Calculated properties

r²SCAN predicts that Mn2Al3Si3O11(OH)3 (space group P21/m) has an elastic stiffness coefficient c33 of 286 GPa, an elastic stiffness coefficient c44 of 65.8 GPa and an elastic stiffness coefficient c66 of 93.5 GPa. r2SCAN+D3 predicts that LiCrGe2O6 pyroxene has an elastic stiffness coefficient c33 of 182 GPa, an elastic stiffness coefficient c44 of 63.7 GPa and an elastic stiffness coefficient c66 of 72.5 GPa. RPBE gives bcc Li an elastic stiffness coefficient c33 of 14.5 GPa, an elastic stiffness coefficient c44 of 11.1 GPa and an elastic stiffness coefficient c66 of 11.1 GPa. In experiments on it, the C44 is 9.6 GPa (single crystal). r2SCANh gives Nb2CAs MAX phase (space group P63/mmc) an elastic stiffness coefficient c33 of 399 GPa, an elastic stiffness coefficient c44 of 181 GPa and an elastic stiffness coefficient c66 of 126 GPa. AM05 gives zinc-blende ZnS an elastic stiffness coefficient c33 of 105 GPa, an elastic stiffness coefficient c44 of 49.2 GPa and an elastic stiffness coefficient c66 of 49.2 GPa. Experimentally, it has a C44 of 46.2 GPa (cubic ZnS structure). optB88-vdW predicts that rock-salt ZrN (space group Fm-3m) has an elastic stiffness coefficient c33 of 542 GPa, an elastic stiffness coefficient c44 of 116 GPa and an elastic stiffness coefficient c66 of 116 GPa. As measured, it has a C44 of 138 GPa (rock salt). LAK gives EuB6 (europium boride) (space group Pm-3m) an elastic stiffness coefficient c33 of 449 GPa, an elastic stiffness coefficient c44 of 73.2 GPa and an elastic stiffness coefficient c66 of 73.2 GPa. Experimentally, it has a C44 of 60 GPa (single crystal, 200 K, ultrasonic). HSEsol predicts that pyrite-type MnS2 has an elastic stiffness coefficient c33 of 130 GPa, an elastic stiffness coefficient c44 of 36.4 GPa and an elastic stiffness coefficient c66 of 36.4 GPa. BLYP gives rock-salt NaBr (space group Fm-3m) an elastic stiffness coefficient c33 of 32.1 GPa, an elastic stiffness coefficient c44 of 9.9 GPa and an elastic stiffness coefficient c66 of 9.9 GPa. Experimentally, NaBr (Fm-3m) has a C44 of 9.98 GPa (300 K). HSE06+D3 predicts that TiOCl (space group Pmmn) has an elastic stiffness coefficient c33 of 37.9 GPa, an elastic stiffness coefficient c44 of 16.0 GPa and an elastic stiffness coefficient c66 of 55.9 GPa. AM05 gives Li2B4O7 (space group I41cd) an elastic stiffness coefficient c33 of 37.6 GPa, an elastic stiffness coefficient c44 of 52.8 GPa and an elastic stiffness coefficient c66 of 55.1 GPa. In the lab, Li2B4O7 (I41cd) shows a C33 of 54.2 GPa (single crystal, 298 K), a C44 of 57.8 GPa (single crystal, 298 K) and a C66 of 48.2 GPa (single crystal, 298 K, plate resonance). PBE+D3 predicts that O3-LiCoO2 has an elastic stiffness coefficient c33 of 230 GPa, an elastic stiffness coefficient c44 of 64.4 GPa and an elastic stiffness coefficient c66 of 128 GPa. MS2 gives chalcopyrite CuInSe2 an elastic stiffness coefficient c33 of 78.6 GPa, an elastic stiffness coefficient c44 of 31.5 GPa and an elastic stiffness coefficient c66 of 31.1 GPa. HSE predicts that rhodochrosite (MnCO3) (space group R-3c) has an elastic stiffness coefficient c33 of 124 GPa, an elastic stiffness coefficient c44 of 40.2 GPa and an elastic stiffness coefficient c66 of 60.6 GPa. Experiment gives it a C33 of 133 GPa (Brillouin scattering), a C44 of 44.5 GPa (Brillouin scattering) and a C66 of 66 GPa (Brillouin scattering). GGA-PBEsol predicts that rock-salt TiN (space group Fm-3m) has an elastic stiffness coefficient c33 of 648 GPa, an elastic stiffness coefficient c44 of 171 GPa and an elastic stiffness coefficient c66 of 171 GPa. Measurements on it find a C44 of 170 GPa (cubic). r2SCAN0 gives β-FeB an elastic stiffness coefficient c33 of 307 GPa, an elastic stiffness coefficient c44 of 135 GPa and an elastic stiffness coefficient c66 of 158 GPa. revPBE+D3 predicts that zinc-blende InP (space group F-43m) has an elastic stiffness coefficient c33 of 91.7 GPa, an elastic stiffness coefficient c44 of 41.7 GPa and an elastic stiffness coefficient c66 of 41.7 GPa. Experimentally, it has a C44 of 46 GPa (single crystal, 298 K). BEEF-vdW predicts that elpasolite Cs2AgBiBr6 has an elastic stiffness coefficient c33 of 28.2 GPa, an elastic stiffness coefficient c44 of 7.1 GPa and an elastic stiffness coefficient c66 of 7.1 GPa. Experiment gives it a C44 of 10.1 GPa (single crystal, 293 K, Brillouin light scattering). r²SCAN predicts that euclase (BeAlSiO4(OH)) has an elastic stiffness coefficient c33 of 326 GPa, an elastic stiffness coefficient c44 of 109 GPa and an elastic stiffness coefficient c66 of 82.7 GPa. vdW-DF2 predicts that cubic perovskite TlMnCl3 (space group Pm-3m) has an elastic stiffness coefficient c33 of 53.8 GPa, an elastic stiffness coefficient c44 of 16.0 GPa and an elastic stiffness coefficient c66 of 16.0 GPa. B3LYP predicts that fluorite CeO2 has an elastic stiffness coefficient c33 of 373 GPa, an elastic stiffness coefficient c44 of 49.5 GPa and an elastic stiffness coefficient c66 of 49.5 GPa. In experiments on it, the C44 is 60 GPa (fluorite, single crystal, 298 K). AM05 predicts that fluorite-type AuGa2 has an elastic stiffness coefficient c33 of 104 GPa, an elastic stiffness coefficient c44 of 26.5 GPa and an elastic stiffness coefficient c66 of 26.5 GPa. r²SCAN predicts that pyrite-type RuO2 has an elastic stiffness coefficient c33 of 451 GPa, an elastic stiffness coefficient c44 of 175 GPa and an elastic stiffness coefficient c66 of 175 GPa. As measured, RuO2 (Pa-3) has a C44 of 144 GPa (cubic Pa-3, Brillouin scattering). r2SCAN+D3 gives wurtzite CdSe (space group P63mc) an elastic stiffness coefficient c33 of 83.2 GPa, an elastic stiffness coefficient c44 of 12.4 GPa and an elastic stiffness coefficient c66 of 13.7 GPa. Experimentally, CdSe (P63mc) has a C33 of 83.55 GPa (hexagonal, single crystal, 298 K), a C44 of 13.15 GPa (single crystal, 300 K) and a C66 of 14 GPa (hexagonal, class 6mm).